| compound | space group | system | theory | computed Eg [eV] | experimental value |
|---|---|---|---|---|---|
| B1 LaP | - | geometry: r2SCAN-rVV10 | HSE06 with spin-orbit coupling | 0.07 | - |
| ZnBi2B2O7 | Pba2 | r2SCAN-optimized structure | r2SCANh | 3.64 | ZnBi2B2O7 (phase not stated): band gap = 3.03 eV |
| BiAgCs2Cl6 double perovskite | - | - | DFT (PBE) | 1.84 | band gap = 2.77 eV (double perovskite) |
| LaSbS2Br2 | P21/c | geometry: r2SCAN-rVV10 | G₀W₀@r2SCAN | 3.53 | - |
| In2EuAs2 | P63/mmc | - | PBE+D3 | 0.00 | In2EuAs2 (P63/mmc): band gap = 0.1 eV (doped, infrared interband onset) |
| Cu2ZnSnS4 | I-4 | on the r2SCAN structure | an optimally tuned hybrid with spin-orbit coupling | 1.37 | - |
| tetragonal ZnF2 | - | - | r2SCAN meta-GGA | 4.27 | band gap = 7.0 eV |
| AgTlTe2 | I-4m2 | - | r2SCAN+rVV10, corrected for spin-orbit coupling | 0.00 | AgTlTe2 (phase not stated): band gap = 0.6 eV |